Computed values

optB88-vdW gives PtNiGe2 (P21/m) (+0.75% biaxial strain in the (001) plane) a calculated band-gap energy of 0.00 eV.
PBE0 gives ordered InSb₀.₅As₀.₅ (#121) a calculated band-gap energy of 0.00 eV. In the lab, InSb0.5As0.5 (alloy, zinc blende, F-43m) shows a band gap of 0.11 eV (film, 5 K, magneto-infrared transmission).
PBE0@PBE gives Mg₄AsI₅ (#139) a calculated band-gap energy of 2.49 eV.
RPBE predicts that the vanadium molybdenum iodide VMoI₆ (#162) has a calculated band-gap energy of 0.00 eV.